Calculated properties

| Crystal | Space group | System | Functional | Remark | Result | expt. |
|---|---|---|---|---|---|---|
| N$_{2}$NbTi | P$\bar{6}$m2, hexagonal | - | DFT-PBEsol | - | lowest optical phonon at the zone centre (negative if imaginary) 204.3 cm⁻¹ | - |
| ZrSiO4 | F-43m | - | SevenNet-0 (machine-learned potential) | - | lowest optical phonon at the zone centre (negative if imaginary) 51.11 cm⁻¹ | - |
| CSi$_{7}$ | P3m1, trigonal | - | GFN1-xTB (tight binding) | - | lowest optical phonon at the zone centre (negative if imaginary) 60.90 cm⁻¹ | - |
| matlockite-type BrFSr | - | -1% uniaxial strain along [110] | DFT-PBE | - | lowest optical phonon at the zone centre (negative if imaginary) 82.70 cm⁻¹; mean electronic relative permittivity 3.167; long-wavelength refractive index (mean over directions) 1.780 | unstrained BrFSr (P4/nmm): refractive index = 1.711 (powder, at 589 nm, along c, grain immersion in white light) |
| InGaAs2 | P3m1 | +1.6% biaxial strain in the (0001) plane | MACE-MPA-0 (machine-learned potential) | - | lowest optical phonon at the zone centre (negative if imaginary) 39.98 cm⁻¹ | - |
| ZnCr2O4 | I41/amd | - | MACE-MPA-0 (machine-learned potential) | doubtful | lowest optical phonon at the zone centre (negative if imaginary) 155.7 cm⁻¹ | - |
| rutile hafnium oxide | - | +1.6% biaxial strain in the (001) plane | DFT-PBEsol | - | lowest optical phonon at the zone centre (negative if imaginary) 97.24 cm⁻¹; mean electronic relative permittivity 4.703; long-wavelength refractive index (mean over directions) 2.169; birefringence (extraordinary less ordinary index) 0.132 | unstrained HfO2 (phase not stated): electronic permittivity = 4 (refractive index squared), refractive index = 1.95 (infrared) |
| anti-CdI2-type silver oxide | - | +3% biaxial strain in the (0001) plane | PET-MAD-S 1.6 (machine-learned potential) | - | lowest optical phonon at the zone centre (negative if imaginary) 122.1 cm⁻¹ | - |
| AlInP$_{2}$ | P$\bar{4}$m2, tetragonal | +0.8% biaxial strain in the (001) plane | GFN1-xTB (tight binding) | - | lowest optical phonon at the zone centre (negative if imaginary) 69.36 cm⁻¹ | - |
| PbGeO2 | P4mm | - | rev-vdW-DF2 | - | lowest optical phonon at the zone centre (negative if imaginary) 47.38 cm⁻¹ | - |
| ZB gallium arsenide | - | +2% uniaxial strain along [111] | DFT-PBEsol | - | lowest optical phonon at the zone centre (negative if imaginary) 254.2 cm⁻¹ | - |
| S | P3121 | +1.6% biaxial strain in the (11-20) plane | PBE+D3(BJ) | - | lowest optical phonon at the zone centre (negative if imaginary) 123.3 cm⁻¹ | - |
| In2Ga3AlSb6 | P3m1 | - | PET-MAD-S 1.6 (machine-learned potential) | - | lowest optical phonon at the zone centre (negative if imaginary) 25.07 cm⁻¹ | - |
| Br$_{4}$HgZn | - | nanosheet, +2.4% biaxial strain in its plane | DFT-PBE | - | lowest optical phonon at the zone centre (negative if imaginary) -145.0 cm⁻¹ | - |
| InSn | P6$_{3}$/mmc, hexagonal | - | PET-MAD-S 1.6 (machine-learned potential) | - | lowest optical phonon at the zone centre (negative if imaginary) 75.22 cm⁻¹ | - |
| SeTeW | - | nanosheet | SevenNet-l3i5 (machine-learned potential) | - | lowest optical phonon at the zone centre (negative if imaginary) 94.70 cm⁻¹ | - |
| In3GaSe3S | P3m1 | - | PBE+D3(BJ) | - | lowest optical phonon at the zone centre (negative if imaginary) 19.51 cm⁻¹ | - |
| lanthanum copper oxysulfide | P4/nmm, tetragonal | +2% biaxial strain in the (001) plane, other dimensions held | DFT-PBEsol | - | lowest optical phonon at the zone centre (negative if imaginary) 59.70 cm⁻¹; mean electronic relative permittivity 7.606; long-wavelength refractive index (mean over directions) 2.758 | - |
| tetragonal CsO2 | I4/mmm | +2% biaxial strain in the (001) plane | DFT-r2SCAN | - | lowest optical phonon at the zone centre (negative if imaginary) 115.1 cm⁻¹ | - |
| AlN$_{4}$Sc$_{2}$Y | P4/mmm, tetragonal | - | DFT-PBEsol | - | lowest optical phonon at the zone centre (negative if imaginary) -186.4 cm⁻¹ | - |
| NiW | R$\bar{3}$m, rhombohedral | - | PET-OMat-S (machine-learned potential) | - | lowest optical phonon at the zone centre (negative if imaginary) 103.8 cm⁻¹ | - |
| A15 AuTi$_{3}$ | - | +1.6% biaxial strain in the (001) plane, other dimensions held | EAM (force field) | - | lowest optical phonon at the zone centre (negative if imaginary) 51.02 cm⁻¹ | - |
| MgO$_{2}$Zn | Pmn2$_{1}$, orthorhombic | +0.8% biaxial strain in the (001) plane | DFT-PBE | - | lowest optical phonon at the zone centre (negative if imaginary) 113.2 cm⁻¹; mean electronic relative permittivity 3.740; long-wavelength refractive index (mean over directions) 1.934 | - |
| wurtzite indium antimonide | - | -1.5% biaxial strain in the (0001) plane | DFT-PBEsol | - | lowest optical phonon at the zone centre (negative if imaginary) 28.91 cm⁻¹ | - |
| Ge$_{5}$Si$_{3}$ | P3m1, trigonal | -1.2% uniaxial strain along [0001] | GFN1-xTB (tight binding) | - | lowest optical phonon at the zone centre (negative if imaginary) 43.68 cm⁻¹ | - |
| GeIr$_{2}$Pd$_{2}$Si | P3m1, trigonal | - | PET-OMat-S (machine-learned potential) | - | lowest optical phonon at the zone centre (negative if imaginary) 94.56 cm⁻¹ | - |
| hexagonal Na3Bi | P63/mmc | - | DFT-PBE | - | lowest optical phonon at the zone centre (negative if imaginary) -32.99 cm⁻¹ | - |
| RuCuAl | F-43m | - | DFT-PBEsol | - | lowest optical phonon at the zone centre (negative if imaginary) 222.4 cm⁻¹ | - |
| Cd2PI | R3m | -0.75% biaxial strain in the (0001) plane | DFT-PBEsol | - | lowest optical phonon at the zone centre (negative if imaginary) 33.49 cm⁻¹ | - |
| rubidium nickel chloride | P6$_{3}$/mmc, hexagonal | -1% biaxial strain in the (0001) plane | PET-OMat-S (machine-learned potential) | - | lowest optical phonon at the zone centre (negative if imaginary) 24.52 cm⁻¹ | - |
| Al$_{3}$GaP$_{4}$ | P$\bar{4}$3m, cubic | -1.5% uniaxial strain along [001] | DFT-PBEsol | - | lowest optical phonon at the zone centre (negative if imaginary) 111.6 cm⁻¹; mean electronic relative permittivity 8.885; long-wavelength refractive index (mean over directions) 2.981 | - |
| F$_{8}$Mg$_{3}$Zn | Pmmm, orthorhombic | - | DFT-PBEsol | - | lowest optical phonon at the zone centre (negative if imaginary) 66.50 cm⁻¹; mean electronic relative permittivity 2.123 | - |